Simulation summary

r2SCAN gives cubic ordered Cd0.75Hg0.25Se (P-43m, cubic) a volume per atom of 29.1 Å^3/atom.
PBEsol gives orthorhombic BaZnO2 (Cmcm, orthorhombic) (at 15 GPa) a volume per atom of 13.5 Å^3/atom. Experimentally, BaZnO2 (P3121) at ambient pressure has a volume of 16.84 Å³/atom (diffraction).
vdW-DF2 gives monoclinic InSe (C2/m, monoclinic) (-1.5% uniaxial strain along [001]) a volume per atom of 32.2 Å^3/atom.
PET-OMat-S+D3(BJ) (machine-learned potential) predicts that tetragonal Al3As2Sb (I-4m2, tetragonal) (+1.5% biaxial strain in the (110) plane) has a volume per atom of 25.1 Å^3/atom.
LDA predicts that ScSnN (P-6m2) has a volume per atom of 16.5 Å^3/atom.
PET-OMat-S+D3(BJ) (machine-learned potential) gives wolframite-type ScTaO4 (P2/c, monoclinic) a volume per atom of 11.7 Å^3/atom.
HISS gives Au4CuSi (P4/mmm) a volume per atom of 17.7 Å^3/atom.
rSCAN predicts that rhombohedral La2Al2Te (R-3m, rhombohedral) has a volume per atom of 29.0 Å^3/atom.